Computed values

formula & space group & case & expt. & theory & remark & result \\
\hline
InGaBi2 & C2/m & (110) surface, 8.5 Å film & - & HSE12s & doubtful & density of states N(E) averaged over approximately E$_F$ ± 0.2 eV 0.433 states/eV per atom \\
Ag2PdCd & P4/mmm & - & - & DFT-PBEsol & - & cell volume per atom 17 Å^3/atom \\
rhombohedral RbAlSbH & R3m, #160 & - & - & MACE-MPA-0 (machine-learned potential) & - & Hill shear modulus 15.17 GPa; modulus of elasticity (Hill average) 38.40 GPa; elastic constant C$_{11}$ 54.17 GPa; elastic constant C$_{12}$ 24.16 GPa; elastic constant C$_{13}$ 11.57 GPa; elastic constant C$_{33}$ 46.26 GPa \\
half-Heusler HfPtPb & F-43m & - & - & DFT-r2SCAN & - & length of lattice vector a 6.435 Å; mass density 14.48 g/cm^3; average nearest-neighbor distance ⟨d$_{NN}$⟩ 2.786 Å; shortest nearest-neighbor distance 2.786 Å \\
cubic AuSb & Fm$\bar{3}$m, #225 & (110) surface plane, 8.0 Å film & - & DFT-PBEsol & - & surface energy σ 0.7 J/m2 \\
rhombohedral MgScPd$_4$Ga$_2$ & R$\bar{3}$m, #166 & neutral missing Sc atom, 32-atom cell, from the pure elements & - & PET-OMAD-S (machine-learned potential) & - & energy of formation 2.6 eV \\
orthorhombic TiSnS$_4$ & Imma, #74 & (110) surface plane, 5.0 Å film & - & WC & - & calculated energy gap 0.9 eV \\
tetragonal Rb$_2$PdAgF$_6$ & I4/mmm, #139 & neutral Rb self-interstitial, 30-atom cell & - & DFT-PBEsol & - & density of states N(E) averaged over approximately E$_F$ ± 0.4 eV 0.216 states/eV per atom \\
tetragonal NiTe & I4/m, #87 & (100) surface plane, 4.5 Å film & - & DFT-r2SCAN & - & E$_{vac}$ − E$_F$ 4.7 eV \\
monoclinic Zr$_8$C$_3$N$_2$ & C2/m, #12 & - & - & DFT-HSE06 & - & density of states N(E) averaged over approximately E$_F$ ± 0.4 eV 0.322 states/eV per atom \\
tetragonal Ca$_5$Pd$_4$Ag & P4/mmm, #123 & (101) surface plane, 13.7 Å film & - & DFT-r2SCAN & doubtful & density of states N(E) averaged over approximately E$_F$ ± 0.2 eV 0.468 states/eV per atom \\
Zr$_2$NbIn & - & thin film exposing the (110) face, about 12 Å thick & - & DFT-HSE06 & - & E$_{vac}$ − E$_F$ 4.3 eV \\
In2Ga2SeS3 & Fmm2 & - & - & PET-OMat-S (machine-learned potential) & - & highest Γ-point phonon frequency of the simulation cell 350.3 cm⁻¹ \\
TiSn2S6 & P-31m & sheet, 1 layer & - & r2SCAN+D3(BJ) & - & formation energy -0.8 eV per atom \\
orthorhombic In$_5$Al$_2$N$_2$P$_5$ & Imm2, #44 & neutral interstitial H atom, 28-atom cell & - & rMS-RPBEl & - & calculated largest gap near E$_F$ 0.255 eV; calculated gap between the highest occupied and lowest unoccupied levels 0.000 eV \\
Rb2TaF2Br4 & C2/m & - & - & PET-MAD-S 1.6 (machine-learned potential) & - & formation energy -2.2 eV per atom \\
Sc3Pd2In3 & P-62m & neutral Pd vacancy, 24-atom cell & - & DFT-r2SCAN & - & mean outward relaxation of the nearest neighbours around the defect -0.022 Å; maximum host-atom displacement 0.115 Å \\
AgGaTe2 & P21/c & - & AgGaTe2 (I-42d): band gap 1.32 eV & HISS+SOC & - & calculated direct band gap 1.428 eV \\
orthorhombic Ti$_6$AuGa$_5$ & Immm, #71 & W at the Ti position (next to 2 Au, 6 Ga and 4 Ti), 1 in 18 & - & DFT-PBEsol & - & substitutional energy 1.1 eV \\
Y2CuSe & Cmcm & (100) surface, 3.9 Å film & - & DFT-PBEsol & - & density of states N(E) averaged over approximately E$_F$ ± 0.2 eV 1.072 states/eV per atom \\
tetragonal Co$_2$PtAl$_3$ & P4/mmm, #123 & - & - & DFT-r2SCAN & - & cell volume per atom 12 Å^3/atom \\
lanarkite-type Pb$_2$MoO$_5$ & - & H at the O position (site 3 of 4), 1 in 20 & - & DFT-r2SCAN & - & total magnetic moment per cell 1 μ_B \\
hexagonal Pu$_2$Ir$_3$Rh$_3$B$_4$ & P6/mmm, #191 & neutral Ir-on-Rh antisite defect, 24-atom cell, from the pure elements & - & DFT-HSE06 & doubtful: it includes the strain energy of another functional's geometry & energy of formation -0.2 eV \\
cubic ZrAuIn & F$\bar{4}$3m, #216 & (110) surface plane, 20.4 Å film & - & r2SCAN+SOC & - & E$_{vac}$ − E$_F$ 4.1 eV \\
trigonal PbBiAsO$_6$ & P312, #149 & - & - & DFT-r2SCAN & - & cell volume per atom 14 Å^3/atom \\
orthorhombic Nb$_2$VRu$_6$Zn$_3$ & Immm, #71 & - & - & DFT-HSE06 & - & density of states N(E) averaged over approximately E$_F$ ± 0.4 eV 0.631 states/eV per atom; ΔE$_{mix}$ vs. Fm$\bar{3}$m NbRu$_2$Zn and Fm$\bar{3}$m VRu$_2$Zn 3.381 meV/atom \\
CsRbK2Pt2Te4 & C2 & - & - & HISS & - & bulk modulus 25 GPa \\
orthorhombic Ti$_3$Ni & Imm2, #44 & - & - & DFT-r2SCAN & - & density of states N(E) averaged over approximately E$_F$ ± 0.4 eV 1.091 states/eV per atom \\
trigonal TaAlSi & P3$_2$12, #153 & (0001) surface plane, 11.2 Å film & - & rev-vdW-DF2 & - & E$_{vac}$ − E$_F$ 4.2 eV \\
orthorhombic Sc$_2$S$_2$BrI & Pmm2, #25 & 2D form, 1 layer & - & TASK & doubtful & electron affinity χ 4.0 eV \\
orthorhombic In$_3$Al$_2$As$_4$Sb & Imm2, #44 & (010) surface plane, 4.3 Å film & - & DFT-PBEsol & - & calculated energy gap 1.1 eV \\
orthorhombic Pb$_8$S$_7$Se & Cmmm, #65 & neutral Se-on-S antisite defect (site 3 of 3), 32-atom cell, from the pure elements & - & DFT-HSE06 & doubtful: it includes the strain energy of another functional's geometry & energy of formation 0.0 eV \\